{"compound": "C14H12Cl6Si2", "space_group": "P-1", "method": "HSE06+D3", "remark": "doubtful", "hole mass (harmonic mean over directions) [m_e]": 4.907}
{"compound": "Nb4Ta3C2N5", "space_group": "R3m", "method": "MACE-MPA-0 (machine-learned potential)", "volume [Å³ per atom]": 11}
{"compound": "FeTl12", "space_group": "Im-3", "method": "SevenNet-l3i5 (machine-learned potential)", "volume [Å³ per atom]": 31}
{"compound": "Cu4Ni3Ru", "space_group": "P-4m2", "method": "DFT-PBEsol", "density [g/cm³]": 9.757, "mean distance to the nearest neighbour [Å]": 2.484, "lattice constant a [Å]": 3.596, "lattice constant c [Å]": 6.992, "mean distance from the Ru site to its 12 nearest neighbours [Å]": 2.540}
{"compound": "Ru2LiP", "space_group": "Cmcm", "method": "DFT-r2SCAN", "volume [Å³ per atom]": 13}
{"compound": "Co2MnCrZr2", "space_group": "Cmcm", "system": "+3% equibiaxial strain in (100), other strain components zero", "method": "HSEsol", "density of states within about 0.4 eV of the Fermi level [states/eV per atom]": 0.378, "spin polarisation near the Fermi level [%]": 13.04, "largest spin moment on one atom [μB]": 3.453}
{"compound": "Cd6S2SeTe3", "space_group": "P3m1", "method": "DFT-HSE06", "calculated smallest direct gap [eV]": 0.884}
{"compound": "AsSeF", "space_group": "P63mc", "method": "WC", "remark": "without LO-TO splitting", "highest zone-center phonon frequency [cm⁻¹]": 325}
{"compound": "O", "space_group": "P41212", "system": "at 2 GPa", "method": "DFT (LDA)", "largest spin moment on one atom [μB]": 0.551}
{"compound": "HfMoZr2Si4", "space_group": "Pmmm", "system": "on the lattice of HfMoW2Si4", "method": "DFT-HSE06", "calculated band gap [eV]": 0.0}
{"compound": "AgLuO2", "space_group": "P6_3/mmc", "method": "MACE-MPA-0 (machine-learned potential)", "elastic constant C44 [GPa]": 14.22, "Poisson's ratio (Hill average)": 0.347}
{"compound": "Al2Ga4P3As3", "space_group": "Pm", "system": "+1.2% [100] uniaxial strain", "method": "DFT-r2SCAN", "longest distance from As to its first shell of neighbours [Å]": 2.460, "mean transverse strain [%]": -0.274}
{"compound": "NbVO5", "space_group": "P4/nmm", "method": "DD-PBE0", "calculated band gap [eV]": 3.2}
{"compound": "Au3Zr", "space_group": "Pmmn", "method": "DFT-PBEsol", "calculated band gap [eV]": 0.0}
{"compound": "Cu3Au-type SnPt3", "system": "applied [110]–[001] shear of +3.6%", "method": "r2SCAN+SOC", "density of states within about 0.2 eV of the Fermi level [states/eV per atom]": 0.326, "mean Fermi velocity [10⁵ m/s]": 2.622, "energy relative to the unstrained cell [meV/atom]": 4.829, "shear stress [GPa]": 2.631}
{"compound": "GaNiCo8Ta2", "space_group": "P3m1", "method": "DFT-r2SCAN", "net magnetic moment [μB per atom]": 0.9}
{"compound": "HfZr6In", "space_group": "Amm2", "system": "-1.6% uniaxial strain along [001]", "method": "DFT-PBEsol", "volume [Å³ per atom]": 22}
{"compound": "AgLaO2", "space_group": "P6_3/mmc", "method": "HSEsol", "calculated band gap [eV]": 4.1}
{"compound": "Pd3Sb2", "space_group": "Ibam", "method": "DFT-HSE06", "calculated band gap [eV]": 0.0}
{"compound": "SiI3", "space_group": "R-3", "method": "PET-OMat-S+D3(BJ) (machine-learned potential)", "volume [Å³ per atom]": 41, "lab value": "volume 40.90 Å³/atom (173 K, diffraction)"}
{"compound": "Al7Cu4Co", "space_group": "Cmm2", "system": "at a pressure of 8 GPa", "method": "DFT (LDA)", "calculated band gap [eV]": 0.0}
{"compound": "GaFe3N", "space_group": "Cmcm", "method": "DFT-r2SCAN", "longest distance from Ga to its first shell of neighbours [Å]": 2.814}
{"compound": "ordered Hg0.25Cd0.75S0.75Te0.25", "space_group": "P3m1", "method": "MACE-MPA-0 (machine-learned potential)", "volume [Å³ per atom]": 29}
{"compound": "ScYO4", "space_group": "Cm", "system": "(001) plane strained biaxially by -0.5%", "method": "DFT-PBEsol", "remark": "doubtful", "mean electron effective mass [electron masses]": 1.10}
{"compound": "ScGe3O6H3", "space_group": "R3m", "method": "BLYP", "mean electron effective mass [electron masses]": 0.91}
{"compound": "SnCdTlKTe4", "space_group": "I222", "method": "DFT-PBEsol", "bulk modulus [GPa]": 23}
{"compound": "Bi8CoZnRh2", "space_group": "I4/mmm", "method": "DFT-PBEsol", "density [g/cm³]": 11.24, "mean distance to the nearest neighbour [Å]": 2.851, "lattice constant a [Å]": 6.682, "lattice constant c [Å]": 13.25, "mean distance from the Co site to its 8 nearest neighbours [Å]": 2.834}
{"compound": "Cr4V3", "space_group": "R-3", "system": "at a pressure of 7.5 GPa", "method": "DFT-r2SCAN", "calculated band gap [eV]": 0.0}
{"compound": "ZrB12", "space_group": "Fm-3m", "method": "DFT-r2SCAN", "remark": "without LO-TO splitting", "highest zone-center phonon frequency [cm⁻¹]": 1097, "lab value": "highest zone-centre phonon 1090 cm⁻¹ (single crystal, polarised Raman scattering)"}
{"compound": "CdPbSe2", "space_group": "P3m1", "system": "at a pressure of 2 GPa", "method": "DFT-HSE06", "calculated band gap [eV]": 1.4}
{"compound": "MoCrN2", "space_group": "P4/mmm", "method": "DFT-PBEsol", "lattice constant a [Å]": 2.981, "lattice constant c [Å]": 4.179, "density [g/cm³]": 7.869, "mean distance to the nearest neighbour [Å]": 2.090, "shortest distance from Mo to its first shell of neighbours [Å]": 2.090, "longest distance from Mo to its first shell of neighbours [Å]": 2.108}
{"compound": "MnFe2Si", "space_group": "Fm-3m", "system": "+3% biaxial strain in the (001) plane, other dimensions held", "method": "DFT-r2SCAN", "remark": "doubtful: the run may have ended in a false, metastable or unconverged electronic or spin state", "net magnetic moment [μB per atom]": 1.5, "lab value": "unstrained MnFe2Si (Fm-3m): saturation moment per atom 0.525 μB (magnetization)"}